crystal & symmetry & case & theory & remark & result & experimental value \\
\hline
orthorhombic IrSbS & Pmn2_1 & (110) face, 12.1 Å film & PBE0@PBE & - & calculated band gap 1.38 eV & - \\
orthorhombic Cd2HgSeTe2 & Imm2 & (010) face, 9.2 Å film & PET-MAD-S 1.6+D3(BJ) (machine-learned potential) & - & surface energy σ 0.36 J/m² & - \\
tetragonal lithium gallium sulfide & I-42d & - & PW91 & - & V/N 20.5 Å³/atom & LiGaS2 (Pna21): volume = 19.90 Å³/atom (diffraction) \\
hexagonal Sn3Ge3P5N3 & P-6 & - & revPBE & doubtful: it includes the strain energy of another functional's geometry & excess enthalpy over a mechanical mixture of P-6 Sn3Ge3N8 and P-6 Sn3Ge3P8 255.9 meV per atom & - \\
C54 TiSi2 & Fddd & (001) surface, 4.2 Å film & DFT (LDA) & - & calculated band gap 0.00 eV & bulk TiSi2 (Fddd): band gap = 0 eV (a metal, no gap) \\
wurtzite AlN & P63mc & - & PBE+D3 & doubtful: it includes the strain energy of another functional's geometry & E_form -1.51 eV atom⁻¹ & formation enthalpy = -76.5 kcal/mol (298 K) \\
rhombohedral SnGe6Si3 & R3m & neutral antisite Sn on the Ge sublattice (site 6 of 6), 30-atom cell & DFT-r2SCAN & - & average displacement of first-nearest-neighbor atoms away from the defect site 0.131 Å; maximum host-atom displacement Δr_max 0.171 Å & - \\
wurtzite zinc telluride & P6_3mc & - & DFT (LDA) & - & V/N 27.1 Å³/atom & volume = 27.59 Å³/atom (diffraction) \\
trigonal MgCd2Hg3Te6 & P3m1 & - & PBEsol+D3(BJ) & doubtful: it includes the strain energy of another functional's geometry & E_form -0.22 eV atom⁻¹ & - \\
In4PAs2Sb & Amm2 & neutral Sb-on-P antisite, 32-atom cell & DFT-PBE & - & calculated E_LUMO − E_HOMO 0.000 eV & - \\
TaWSi4 & C2/m & - & DFT-r2SCAN & - & average DOS within approximately ±0.2 eV of the Fermi level 0.223 states/eV per atom & - \\
zinc-blende GaP & F-43m & (110) surface, 5.8 Å film & WC & - & electron affinity χ 4.95 eV & electron affinity = 3.45 eV (single crystal, (110) face, cleaved surface, approximate preliminary value, photoemission) \\
monoclinic GeSi5 & P2/m & - & DFT-PBEsol & - & E_form 0.01 eV atom⁻¹ & - \\
trigonal In2GaAl3N6 & P3m1 & - & DFT-HSE06 & - & calculated widest band gap in the vicinity of the Fermi level 1.988 eV; calculated E_LUMO − E_HOMO 1.988 eV & - \\
orthorhombic MoW3Se2Te6 & Pmm2 & - & DFT-PBE & - & CBM effective mass 0.59 m₀ & - \\
zircon-type scandium orthophosphate & I4_1/amd & (110) face, 4.7 Å film & PW91 & doubtful: it includes the strain energy of another functional's geometry & surface energy σ 0.73 J/m² & - \\
1T-titanium diselenide & - & atomically thin sheet, 1 layer & DFT (LDA) & - & cleavage energy 0.30 J/m² & - \\
monoclinic TiPtSTe3 & Pm & atomically thin sheet, 1 layer & r2SCAN+rVV10 & - & average DOS within approximately ±0.2 eV of the Fermi level 0.221 states/eV per atom & - \\
2H-aluminium phosphide & - & (10-10) face, 10.0 Å film & LAK & doubtful: it includes the strain energy of another functional's geometry & surface energy σ 0.98 J/m² & - \\
trigonal In4Se3S & P3m1 & Ga replacing In (site 2 of 4), 1 in 16 & PET-OMat-S+D3(BJ) (machine-learned potential) & - & substitution energy E_sub -0.07 eV & - \\
monoclinic Hf2ZrS4Te2 & C2/m & - & r2SCAN+D3(BJ) & - & avg. interlayer spacing 6.466 Å & - \\
trigonal Ta3NbS7Se & P3m1 & Cl replacing Se, 1 in 4 & PBE+D3(BJ) & - & lattice parameter a 3.311 Å; unit cell dimension c 23.64 Å; doped-site bond distance d_avg, averaged over the 3 nearest neighbours 2.562 Å; volumetric strain based on volume per atom 0.137 % & - \\
cubic argentous oxide & - & (111) face, 5.4 Å film & DFT-PBEsol & - & nearest-neighbor distance averaged over all atoms 2.046 Å; geometric slab thickness excluding atomic radii 4.168 Å; shortest interatomic contact 2.018 Å & - \\
orthorhombic Ga2AlPAs2 & Imm2 & - & DFT-PBE & - & calculated band gap 1.07 eV & - \\
orthorhombic Rb2TeBr3Cl3 & Fmm2 & - & DFT (LDA) & - & E_form -1.41 eV atom⁻¹ & - \\
tetragonal Ni3Fe & I4/mmm & (100) face, 5.2 Å film & PW91 & doubtful: it includes the strain energy of another functional's geometry & surface energy σ 2.58 J/m² & - \\
AgFeAs & P4/nmm & (001) surface, 12.2 Å film & SevenNet-l3i5 (machine-learned potential) & - & surface energy σ 0.36 J/m² & - \\
wurtzite MgO & P63mc & N substituting for O, 6.25% N & PBEsol+D3(BJ) & - & calculated widest band gap in the vicinity of the Fermi level 2.134 eV; calculated E_LUMO − E_HOMO 0.490 eV & undoped MgO (Fm-3m): band gap = 7.77 eV (reflectance) \\
tetragonal MgRuSn4 & I4/mcm & neutral Mg vacancy, 24-atom cell & DFT-PBEsol & doubtful & average DOS within approximately ±0.4 eV of the Fermi level 0.293 states/eV per atom & - \\
cubic Rb2SbCl6 & Fm-3m & (111) face, 5.8 Å film & PET-OMat-S (machine-learned potential) & - & surface energy σ 0.04 J/m² & - \\
rhombohedral SrCaScRuO6 & R3 & - & HSE03 & - & net magnetic moment μ 0.30 μ_B/atom & - \\
Ba2NaAgCu2O4 & P-1 & Zn substituting for Cu (6-fold site), 1 in 6 & DFT-r2SCAN & doubtful: it includes the strain energy of another functional's geometry & substitution energy E_sub 0.74 eV & - \\